With PBEsol, we obtain for Co3Ge2 in P-6m2 a theoretical band gap of 0.00 eV.

Calculations on LiTaO3 in P4/mbm with PBEsol yield a Hill-averaged shear modulus GH of 106.8 GPa, a Young's modulus E in the Hill approximation of 262.1 GPa and a total energy with respect to the R3c structure of 90.55 meV/atom. Experiment gives LiTaO3 (R3c) a Young's modulus of 200 GPa (approximate value). Experiment gives LiTaO3 (trigonal, R3c) a shear modulus of 92.02 GPa (298 K, Hill average of measured adiabatic single-crystal elastic constants).

With LDA, we obtain for HfWO5 in Amm2 (remark: doubtful) a near-Fermi-level density of states (DOS, window half-width ≈ 0.2 eV) of 0.101 states/eV per atom.

With SevenNet-0 (machine-learned potential), we obtain for BaGaBO3F2 in P-62c a Hill-averaged shear modulus GH of 31.80 GPa, a Young's modulus E in the Hill approximation of 81.91 GPa, an elastic stiffness constant C11 of 141.6 GPa, an elastic stiffness constant C12 of 71.17 GPa, an elastic stiffness constant C13 of 33.32 GPa and an elastic stiffness constant C33 of 71.94 GPa.

With PBE, we obtain for PdCoNi6 in P4/mmm a heat of formation of 0.01 eV per atom.

Calculations on MgCdZnO3 in P21 ((001) biaxial strain, ε = -1.5%) with PBEsol (remark: doubtful: it relaxed to a cell whose proportions differ from the given one's by over 8%) yield a volume per atom of 13.0 Å3/atom.

Calculations on Fe in I4/mmm with PBEsol yield a volume per atom of 10.2 Å3/atom. As measured, Fe (Im-3m) has a volume of 11.64 Å³/atom (10 K, diffraction).

With PBEsol, we obtain for LiCuSb in P63mc (remark: doubtful) a near-Fermi-level density of states (DOS, window half-width ≈ 0.2 eV) of 0.339 states/eV per atom.

Calculations on cubic BaTiO3 with r²SCAN+rVV10 yield a theoretical lowest direct band-gap energy E_dir of 2.239 eV. When it is measured, the band gap is 3.41 eV (thermal gap from high-temperature equilibrium conductivity (above 600 C), conductivity minimum vs PO2).

Calculations on RuCoB2 in P21/m with SCAN yield a heat of formation of -0.23 eV per atom.

Calculations on CoNi2GeAl2 in P4mm (uniaxial [110] strain of +2.4%) with PBE yield a net spin moment of 0.10 μB/atom.

Calculations on TiVO4 in I-4m2 ((001) biaxial strain, ε = +1.2%) with r2SCAN yield a theoretical band gap of 0.00 eV.

Calculations on ZrO2 in Pca21 ((100) biaxial strain, ε = +1%) with PBEsol yield a volume per atom of 11.4 Å3/atom. As measured, unstrained ZrO2 (Pca21) has a volume of 11.28 Å³/atom (diffraction).

With optB88-vdW, we obtain for WS2 in P63/mmc ((0001) biaxial strain, ε = +2.4%) a theoretical lowest direct band-gap energy E_dir of 1.472 eV. In experiments on unstrained WS2 (P63/mmc), the smallest direct gap is 2.0 eV (300 K, A exciton transition energy, exciton binding not added).

Calculations on Pb2HfSnO6 in P4/mmm with SevenNet-0 (machine-learned potential) yield a volume per atom of 14.2 Å3/atom.

Calculations on CuAuZn2Ge2 in R3m (uniaxial [0001] strain of -2%) with PBEsol yield a near-Fermi-level density of states (DOS, window half-width ≈ 0.2 eV) of 0.303 states/eV per atom, a strain energy Es of 1.843 meV/atom and a uniaxial stress (tension positive) of -1.635 GPa.

With PBE, we obtain for Sn2GeSi3N8 in C2 ((001) biaxial strain, ε = -0.8%) a theoretical lowest direct band-gap energy E_dir of 1.887 eV.

With LDA, we obtain for Sn2GeSi in Pmm2 (-2% biaxial strain in the (001) plane) a strain energy Es of 6.769 meV/atom and an average in-plane stress (tensile positive) of -2.041 GPa.

Calculations on Li2NbOF5 in P31 with SevenNet-l3i5+D3(BJ) (machine-learned potential) yield a volume per atom of 11.1 Å3/atom.

With PBE, we obtain for Sr2Hg4CdAl in R-3m a heat of formation of -0.32 eV per atom.

With PBEsol, we obtain for LaGdO3 in P3m1 a volume per atom of 14.9 Å3/atom.

Calculations on wurtzite BeTe ((0001) biaxial strain, ε = -1.5%) with PBEsol yield an a of 3.888 Å, a lattice parameter c of 6.553 Å, a calculated density of 5.287 g/cm³, an average nearest-neighbor distance of 2.399 Å, a minimum first-shell distance around Be of 2.399 Å and a longest center-to-vertex distance in the Be coordination polyhedron of 2.430 Å. When unstrained BeTe (zincblende, F-43m) is measured, the density is 5.09 g/cm³ (calculated (X-ray) density).

With r²SCAN+rVV10, we obtain for CoNiSi4 in P4/mmm a theoretical band gap of 0.00 eV.

Calculations on ZrSiC2 in P63mc with PET-OMat-S (machine-learned potential) yield an elastic stiffness constant C44 of 25.80 GPa, a polycrystalline Poisson's ratio ν (Hill average) of 0.344, a speed of sound (longitudinal, polycrystalline) of 7.134 km s⁻¹, a transverse elastic wave velocity in the polycrystal of 3.474 km s⁻¹ and a θD^el of 487.3 K.